Simulation summary

| compound | symmetry | system | method | remark | result | experiment |
|---|---|---|---|---|---|---|
| Pt-Bi compound Pt₂Bi₅ | C2/c | (111) surface | r²SCAN+rVV10 | - | workfunction 4.16 eV | - |
| Dy-Ni-Cu compound DyNi₄₇Cu₁₆ | I4/mmm | - | DFT-r2SCAN | 4f moments left out | magnetization M 0.40 μ_B/atom | - |
| Ag₂CdSnSeS₃ | Cm | - | r²SCAN+rVV10 | - | bulk elastic modulus 57 GPa | - |
| Pd13Ge2 | P-1 | - | DFT-r2SCAN | - | magnetization M 0.00 μ_B/atom | - |
| GaAlAsP | I2₁2₁2₁ | - | r²SCAN+rVV10 | - | atomic volume 21.4 Å³/atom | - |
| B1 niobium monocarbide | - | (100) surface | PET-MAD, on structures that it relaxed and DFT didn't | on (100), O next to Nb, H to C and Nb | MLIP activation barrier E_a for H₂O dissociation from the gas phase at MLIP-optimized geometries 0.23 eV; MLIP activation barrier E_a for dissociation of adsorbed H₂O at MLIP-optimized geometries 0.72 eV; H₂O dissociation TS energy from a machine-learning potential on structures it optimized 0.23 eV | - |
| hcp Ru | P63/mmc | (0001) surface | DFT-r2SCAN | - | F adsorption energy (r2SCAN) -0.404 eV | - |
| LiBaAs (lithium barium arsenide) | P6̄m2 | - | DFT-r2SCAN | - | E_f -1.14 eV/atom | - |
| HgIn2S4 | Fd-3m | - | G0W0 from r²SCAN (with r²SCAN's spin-orbit coupling added) | - | calculated minimum direct band gap (G0W0+SOC) 1.81 eV; calculated difference between the direct and fundamental band gaps (G0W0+SOC) 0.24 eV | - |
| Ag2CdSiSe4 | Pmn21 | - | DFT-r2SCAN | - | theoretical density 5.44 g cm⁻³; formation energy with respect to competing phases 3 meV atom⁻¹; cohesive energy of the solid 3.15 eV/atom | - |
| FeNiP (iron nickel phosphide) | Pnma | - | DFT-r2SCAN | - | max. atomic moment 2.41 μB; magnetic polarization J 0.00 T; absolute spin polarisation at the Fermi level 0.00 %; energy gain of the FM state over the most stable alternative spin configuration -130 meV per magnetic atom | - |
| Pr₃SiS₂ | Immm | (103) surface | r²SCAN+rVV10 | - | specific surface energy 0.84 J/m2 | - |
| Ta2V3Ge | P63/mmc | (10-10) surface | the study of adsorption in BEEF-vdW (on RPBE's structures) | - | BEEF-vdW uncertainty in the adsorption energy of CO 0.26 eV | - |
| Mn-Ga compound Mn₆Ga₂₉ | P1̄ | (011̄) surface | DFT-r2SCAN | on the first side of (01−1), O next to Mn, H to Ga and Mn | H₂O dissociation barrier relative to the adsorbed molecule at the r2SCAN level 0.87 eV; r2SCAN H₂O(g) dissociative chemisorption barrier 0.41 eV; DFT-r2SCAN transition-state energy for bond cleavage in H₂O 0.413 eV | - |
| MgCdTe₂ (magnesium cadmium telluride) | R3m | - | r²SCAN+rVV10 | - | E_f -0.77 eV/atom | - |
| Rh-Al compound Rh₇Al | Fm3̄m | - | DFT-r2SCAN | - | bulk elastic modulus 264 GPa | - |
| quadruple perovskite NaMn₇O₁₂ | Im3̄ | neutral oxygen vacancy | DFT-r2SCAN | - | change in net magnetic moment per vacancy 2 μB | - |
| Pb7Ni8NbI8O48 | P1 | - | DFT-HSE06 | - | E_f -0.77 eV/atom | - |
| Sr-Ag compound SrAg₁₁ | I4₁/amd | neutral strontium vacancy, μ_Sr at the Sr-rich limit | DFT-r2SCAN | - | defect formation energy 3.30 eV | - |
| rhodium(III) iodide | C2/m | - | r²SCAN+D4 | - | area-normalized exfoliation energy 12.8 meV/Å^2; exfoliation energy E_exf (dispersion term omitted) 3.21 meV/Å^2 | - |
| CdZnSi₂P₄ | I4̄ | gallium incorporated on the silicon sublattice | r²SCAN, against HSE06's band edges | - | donor ionization energy ΔE_D from the conduction band edge 1.93 eV; E_A − E_V 0.21 eV; energy separation between the deepest defect level and the nearest band edge 0.21 eV | - |
| copper(I) tetracyanoborate | P4̄3m | interstitial chlorine atom | r²SCAN, against HSE06's band edges | - | E_A − E_V 2.45 eV; energy separation between the deepest defect level and the nearest band edge 2.38 eV | - |
| MnSn₂O₆ (manganese tin oxide) | P4₂/mnm | - | r²SCAN+U+rVV10 | - | theoretical density 6.48 g cm⁻³; formation energy with respect to competing phases 41 meV atom⁻¹ | - |
| Ac-Ni compound AcNi₂ | P6/mmm | - | DFT-r2SCAN | - | crystal elongation from the Wulff construction 1; Wulff shape flatness 1.05; average surface energy γ_avg of the Wulff particle 1.044 J/m2; formation energy of a 5-nanometer particle -0.035 eV/atom; Wulff shape sphericity Ψ 0.91 | - |
| Ti₂Ge₃Si | Pmma | (001) surface | DFT-r2SCAN | - | workfunction 4.22 eV | - |
| Tl₂SnSeS₂ | C2/m | - | DFT-r2SCAN | - | calculated band-gap energy 1.15 eV | - |
| Ag₂GaAlS₄ (silver gallium aluminum sulfide) | I4̄ | - | r²SCAN+rVV10 | - | magnetization M 0.00 μ_B/atom | - |
| Sr₄Ti₃O₁₀ (strontium titanium oxide) | I4/mmm | scandium incorporated on the titanium sublattice | r²SCAN, against HSE06's band edges | - | donor ionization energy ΔE_D from the conduction band edge 3.10 eV; E_A − E_V 0.43 eV; energy separation between the deepest defect level and the nearest band edge 0.43 eV | - |
| Zr-Co-In compound Zr₄Co₂In₅ | P2/m | (101̄) surface | PET-MAD | - | non-dissociative N₂ adsorption energy for structures optimised and evaluated with a machine-learning interatomic potential -0.36 eV | - |
| AgSn₃Se₄ (silver tin selenide) | Cmmm | - | r²SCAN+rVV10 | - | bulk elastic modulus 62 GPa | - |
| (NO₂)₈TaSb₇F₄₈ | Immm | - | optB86b-vdW | - | atomic volume 13.8 Å³/atom | - |
| dimolybdenum carbide | P3̄1m | - | DFT-r2SCAN | - | modulus of rigidity (G) 154 GPa; Young's modulus 396 GPa | Mo2C (Pbcn): shear modulus 139 GPa (ultrasonic pulse-echo); Mo2C (phase not stated): Young's modulus 533 GPa (ceramic, 298 K) |